DFT results

* As1 In6 P5 in P4̄m2: GFN1-xTB (tight binding) elastic constant C44 29.18 GPa
* WMoSeTe3, sheet: PBEsol (remark: doubtful) formation energy -0.29 eV per atom
* Al1 Cd3 In1 O6 in R3m: r²SCAN hole mass (harmonic mean over directions) 1.013 m_e
* L12 PdFe₃ in Pm3̄m, non-spin-polarized: LDA (remark: doubtful: it includes the strain energy of another functional's geometry) energy relative to the ferromagnetic start 64.25 meV per Fe atom
* Co1 Fe1 in P6̄m2, biaxially strained by -1.5% in the (0001) plane, cell otherwise fixed: PBE density of states within about 0.2 eV of the Fermi level 1.521 states/eV per atom, mean Fermi velocity 2.346 10⁵ m/s, spin polarisation near the Fermi level -52.12 %, largest spin moment on one atom 2.293 μB, energy relative to the unstrained cell 7.586 meV/atom, mean in-plane stress, positive in tension -6.129 GPa [measured: unstrained Co1 Fe1 (Pm-3m): ordered moment 2.9 μB (for Fe)]
* GeSi2 in C2/c, -2.4% biaxial strain in the (001) plane: PBE hole mass (harmonic mean over directions) 0.229 m_e, mean in-plane stress, positive in tension -5.213 GPa
* Sn (elemental tin) in P6₃/mmc: r²SCAN volume 35.3 Å³ per atom [measured: Sn (I41/amd): volume 27.06 Å³/atom (298 K, diffraction)]
* Mo2 Nb1 in I4/mmm: PBE bulk modulus 230 GPa
* Ge (germanium): GFN1-xTB (tight binding) (remark: without LO-TO splitting) highest zone-center phonon frequency 229 cm⁻¹ [measured: highest zone-centre phonon 300.5 cm⁻¹ (diamond cubic, 300 K, micro-Raman spectroscopy)]
* Al1 In1 O3 in R3m: LDA (remark: doubtful: it includes the strain energy of another functional's geometry) formation energy -2.60 eV per atom
* Ga1 La2 Ni1 Sb4 in P4̄m2: PET-OMat-S (machine-learned potential) lowest optical phonon at the zone centre (negative if imaginary) -36.50 cm⁻¹
* Al2 As8 B5 Sc1 in Cm: PET-OMAD-S (machine-learned potential) (remark: without LO-TO splitting) highest zone-center phonon frequency 615 cm⁻¹